[GGA-PBEsol] L12 TiCo₃, -1.5% biaxial strain parallel to (110): crystal density = 8.556 g/cc, mean distance to the closest neighbouring atom = 2.477 Å, smallest first-neighbour distance of titanium = 2.477 Å, d_max from Ti to its first coordination shell = 2.514 Å, strain perpendicular to the (110) plane = -0.028 %
[PBEsol+DMFT] TiNiCo₂ (P4/mmm): largest screened d-shell local moment in the paramagnetic phase = 0.360 μB, instantaneous d-shell moment (maximum over sites) = 1.616 μB, quasi-particle mass in units of the bare band mass = 1.637
[r²SCAN] YScN₂ (C2), -2% biaxial strain parallel to (010): calculated band gap Eg = 0.3 eV
[r²SCAN+rVV10] Ga2B4N5Sb (P3m1): DOS within ~0.4 eV of EF = 0.174 states/eV per atom
[HISS] Ta₂Mo₅Co (Pmmm), in the unit cell of W₂Mo₅Co: DOS within ~0.2 eV of EF = 0.355 states/eV per atom, spin polarization near the Fermi level = 1.61 %, maximum local spin moment = 1.866 μB
[r²SCAN] InTlF6 (R-3): c33 = 68.42 GPa, c44 = 34.67 GPa, νH = 0.229, vL (polycrystal) = 2.888 km/s, polycrystalline shear wave velocity = 1.712 km/s, elastic Debye temperature θD = 228.9 K
[WC] Rh2CuAl3 (P4/mmm) (remark: doubtful: it includes the strain energy of another functional's geometry): ΔHf = -0.8 eV atom⁻¹
[rev-vdW-DF2] CaLaCo₄Ge₄ (P4/mmm) (remark: doubtful: it includes the strain energy of another functional's geometry): ΔHf = -0.6 eV atom⁻¹
[r²SCAN] In₂Ga₂PSb₃ (P3m1), at 4 GPa: relative volume change = -6.599 %
[r²SCAN+D3(BJ)] CO₂ (carbon dioxide) (P4₂/mnm) (remark: without LO-TO splitting): highest optical phonon frequency at Γ = 2371 cm-1 [measured: CO2 (alpha-CO2 (cubic), Pa-3): highest zone-centre phonon = 2344 cm⁻¹ (film, 65 K, infrared transmission spectroscopy)]
[GGA-PBEsol] Tl₂WBr₆ (Fm-3m), -2% biaxial strain parallel to (111): DOS within ~0.2 eV of EF = 0.950 states/eV per atom, strain energy Es = 3.323 meV per atom, average in-plane stress (σxx + σyy)/2 (tensile > 0) = -1.008 GPa
[GGA-PBEsol] Pd₂Pt₆Zr (Imm2): DOS within ~0.2 eV of EF = 0.882 states/eV per atom